crystal, symmetry, case, measured, method, remark, result
TlAu₂PO₄, "I-42m, tetragonal", -, -, BLYP, -, computed band gap Eg 0.8 eV
ZrVMo2N4, P3m1, -, -, DFT (PBEsol), -, E_f -1.0 eV per atom
Sr₃Al₃Si₂NbO₁₄, "P321, trigonal", -, -, DFT (PBEsol), -, E_f -3.1 eV per atom
In₅GaSe₆, "Cm, monoclinic", under biaxial strain of +2% in the (001) plane, -, PET-OMAD-S+D3(BJ) (machine-learned potential), -, strain energy per atom 5.267 meV/atom; mean biaxial stress (tension positive) 1.567 GPa
Ba2MgWO6, P4/mmm, P4/mmm order with 67% unlike pairs, -, optB86b-vdW, doubtful: it includes the strain energy of another functional's geometry, relative energy E_rel (reference: Fm-3m ordering) 96.21 meV/atom
Ag₄Fe₂Sn₂Se₇S, "Pm, monoclinic", -, -, HSE12s, -, computed band gap Eg 1.2 eV
ilmenite-type ZnSiO₃, "R-3, rhombohedral", under biaxial strain of -1% in the (10-10) plane, -, HSE12, -, computed band gap Eg 6.6 eV
TaV2Mo3, I4/mmm, -, -, optB88-vdW, -, density of states N(E) averaged over approximately EF ± 0.4 eV 0.787 states/eV per atom
In₄Al₂NSb₅, "Pm, monoclinic", -, -, DFT (PBEsol), -, V/N 29 A^3/atom
C₁₈H₁₂, "C2/c, monoclinic", pressure: 1 GPa, -, rVV10, -, directional harmonic mean hole mass ⟨1/mh*⟩⁻¹ 1.678 mₑ
Hf3SSeTe4, P3m1, at 6 GPa, -, HSE06+D3(BJ), -, computed band gap Eg 0.0 eV
Pb₄SrTe₅, "R-3m, rhombohedral", under biaxial strain of -0.8% in the (0001) plane, -, DFT (r2SCAN), -, lattice constant a 4.613 Å; unit cell dimension c 57.47 Å; ρ 7.313 g cm⁻³; average nearest-neighbor distance ⟨dNN⟩ 3.274 Å; shortest Sr–X distance (X in the first shell) 3.326 Å; longest Sr–neighbour distance in the first coordination sphere 3.326 Å
CeCo₂Al₃, "P6/mmm, hexagonal", -, -, DFT-LDA, -, E_f -0.4 eV per atom
Ti₂MnPt₂CoAl₂, "C222, orthorhombic", ordered variant in C222, -, DFT (r2SCAN), -, magnetic moment per atom 0.2 μ_B/atom
Ca₂MoO₅, "C2, monoclinic", -, -, HSE06+BSE, -, Eb^exc of the direct-exciton ground state 1.704 eV; EX (lowest bright state) 3.294 eV; index of refraction at 589 nm (excitons included) 2.030
SnSeHBr, R3m, -, -, vdW-DF2, -, E_f 0.1 eV per atom
Ti₂Co₄InAl, "P4/mmm, tetragonal", -, -, SCAN, doubtful, density of states N(E) averaged over approximately EF ± 0.2 eV 0.304 states/eV per atom; spin polarization P close to the Fermi level 83.79 %; maximum local spin moment 0.964 μB
SiO2, P1, -, volume = 14.74 Å³/atom (diffraction), hybrid DFT (HSE06), -, V/N 17 A^3/atom
Y₂NbVO₈, "I-4m2, tetragonal", -, -, hybrid DFT (HSE06), -, V/N 14 A^3/atom
WInO₄, "P-3m1, trigonal", -, -, vdW-DF, doubtful: it includes the strain energy of another functional's geometry, E_f -2.0 eV per atom
AgSnBi, Cm, -, -, hybrid DFT (HSE06), -, computed band gap Eg 0.0 eV
Sr₂MnO₃, "C2/c, monoclinic", under biaxial strain of -2% in the (001) plane, -, DFT (PBEsol), not the ground state, maximum local spin moment 4.079 μB; strain energy per atom 5.986 meV/atom; mean biaxial stress (tension positive) -3.049 GPa
YCr₂AlO₆, "R3, rhombohedral", ordered R3 structure with 50% unlike-atom pairs, -, hybrid DFT (HSE06), not the ground state, computed band gap Eg 4.5 eV
RbCuScF₆, "P312, trigonal", using the RbCuAlF₆ cell parameters, -, MS-B86bl, -, magnetic moment per atom 0.1 μ_B/atom